According to PET-MAD-S 1.6 (machine-learned potential), NASICON-type RbSn2P3O12 has a volume of 13.4 Å³ per atom. In the lab, it shows a volume of 13.39 Å³/atom (293 K, diffraction).

According to MS2, alpha-magnesium antimonide (-1% biaxial strain in the (11-20) plane) has a volume of 25.6 Å³ per atom. Experimentally, unstrained Mg3Sb2 (P-3m1) has a volume of 26.18 Å³/atom (diffraction).

At the PBE+D3(BJ) level, copper gallium oxide in No. 156 (+0.5% biaxial strain in the (0001) plane) shows a volume of 11.7 Å³ per atom. Experiment gives unstrained CuGaO2 (R-3m) a volume of 11.32 Å³/atom (diffraction).

At the GGA-PBEsol level, VTaNb2N4 in No. 166 shows a volume of 10.0 Å³ per atom.

According to GGA-PBEsol, KAg3Se2 in No. 12 (+2.4% biaxial strain in the (010) plane) has a volume of 23.8 Å³ per atom. Experiment gives unstrained KAg3Se2 (C2/m) a volume of 23.98 Å³/atom (diffraction).

At the GGA-PBEsol level, indium(I) iodide in No. 225 shows a volume of 39.4 Å³ per atom. As measured, InI (Cmcm) has a volume of 37.35 Å³/atom (diffraction).

At the GGA-PBE level, CaPd2As2 in I4/mmm shows a volume of 19.7 Å³ per atom.

According to CHGNet 0.3.0 (machine-learned potential), ScAlN2 in No. 12 (+1.6% biaxial strain in the (010) plane) has a volume of 10.3 Å³ per atom.

According to CHGNet 0.3.0 (machine-learned potential), KPdIn in No. 216 (at 1.5 GPa) has a volume of 27.2 Å³ per atom.

According to rVV10, GST124 in No. 160 has a volume of 32.8 Å³ per atom.

According to GGA-PBEsol, B20 cobalt monosilicide (-0.5% biaxial strain in the (001) plane) has a volume of 10.6 Å³ per atom.

According to GGA-PBE, AuCu9Sn2 in No. 156 has a volume of 15.3 Å³ per atom.

According to GGA-PBEsol, BaSi in Cmcm (+3% biaxial strain in the (001) plane) has a volume of 31.9 Å³ per atom. In the lab, unstrained BaSi (Cmcm) shows a volume of 30.97 Å³/atom (diffraction).

At the LDA level, MgCdZn2O4 in No. 99 shows a volume of 10.3 Å³ per atom.

According to GGA-PBEsol, zirconium monosilicide in No. 194 (+1.6% biaxial strain in the (0001) plane) has a volume of 20.4 Å³ per atom. In experiments on unstrained ZrSi (Cmcm), the volume is 17.49 Å³/atom (diffraction).

At the MACE-MPA-0 (machine-learned potential) level, C5SnN8 in No. 82 shows a volume of 9.8 Å³ per atom.